According to LDA, orthorhombic Sn2O3 (Pmn2_1, #31) (remark: without LO-TO splitting) has a highest optical phonon frequency at Γ of 733 cm^-1. At the r²SCAN+rVV10 level, monoclinic CsAuP (C2/m, #12) (remark: without LO-TO splitting) shows a highest optical phonon frequency at Γ of 394 cm^-1. At the r²SCAN level, orthorhombic Cu2ZnSiTe4 (Pmn2_1, #31) (remark: without LO-TO splitting) shows a highest optical phonon frequency at Γ of 352 cm^-1. According to r²SCAN+rVV10, PbIBr (P21/m) (remark: without LO-TO splitting) has a highest optical phonon frequency at Γ of 122 cm^-1. As measured, InTaO4 (P2/c) has a highest zone-centre phonon of 829 cm⁻¹ (powder, Raman scattering). At the r²SCAN level, wolframite InTaO4 (remark: without LO-TO splitting) shows a highest optical phonon frequency at Γ of 821 cm^-1. At the r²SCAN level, cubic PbTiF6 (F-43m, #216) (remark: without LO-TO splitting) shows a highest optical phonon frequency at Γ of 621 cm^-1. At the r²SCAN level, trigonal Rb4WRe2O12 (P-3, #147) (remark: without LO-TO splitting) shows a highest optical phonon frequency at Γ of 1009 cm^-1. According to r²SCAN, rhombohedral NaLiTa2N4 (R-3m, #166) (remark: without LO-TO splitting) has a highest optical phonon frequency at Γ of 690 cm^-1.